Calculated properties

- laitakarite (Bi₄Se₃), +1.6% biaxial strain in the (0001) plane: optB88-vdW volume per atom 32.5 Å³/atom; vs observed: unstrained Bi4Se3 (R-3m): volume = 30.08 Å³/atom (diffraction)
- TaNbP2 in Imm2, +1% biaxial strain in the (001) plane: PBEsol volume per atom 15.7 Å³/atom
- barium selenate in F4̄3m, #216: revPBE+D3(BJ) volume per atom 19.2 Å³/atom; vs observed: BaSeO4 (Pnma): volume = 15.63 Å³/atom (293 K, diffraction)
- CaPt₁₀Sr in P6/mmm, #191: PBE volume per atom 18.8 Å³/atom
- PbAs2O6 in P-31m, at 5 GPa: PET-OMat-S (machine-learned potential) volume per atom 12.7 Å³/atom
- AlIn₃Sb₄ in Pmm2, #25: PBEsol volume per atom 33.2 Å³/atom
- GaAl4Sb5 in Imm2, +1.5% biaxial strain in the (100) plane: PET-MAD-S 1.6 (machine-learned potential) volume per atom 30.0 Å³/atom
- HfSi₂Zr in Pmc2₁, #26: MACE-MPA-0 (machine-learned potential) volume per atom 17.3 Å³/atom
- cubic lanthanum iron oxide: PBE volume per atom 11.7 Å³/atom; vs observed: LaFeO3 (Pnma): volume = 12.14 Å³/atom (275 K, diffraction)
- HgS₄Zn₃ in P3m1, #156, -1.5% biaxial strain in the (0001) plane: PBE volume per atom 21.3 Å³/atom
- Ti₂W₃ in I4/mmm, #139: EAM (force field) volume per atom 16.5 Å³/atom
- Ba₂BrN in R3̄m, #166: CHGNet 0.3.0 (machine-learned potential) volume per atom 30.3 Å³/atom
- CsInS₂ in I4/mcm, #140: WC volume per atom 29.1 Å³/atom
- BiTi₃ in P6₃/mmc, #194, -2% biaxial strain in the (0001) plane: PBE volume per atom 18.4 Å³/atom
- Co₃Mn₃Sn₂ in P4mm, #99, +0.75% uniaxial strain along [100]: PBEsol (remark: not the ground state) volume per atom 13.2 Å³/atom
- MgSeSnTe in P4/mmm, #123: PET-MAD-S 1.6 (machine-learned potential) volume per atom 26.9 Å³/atom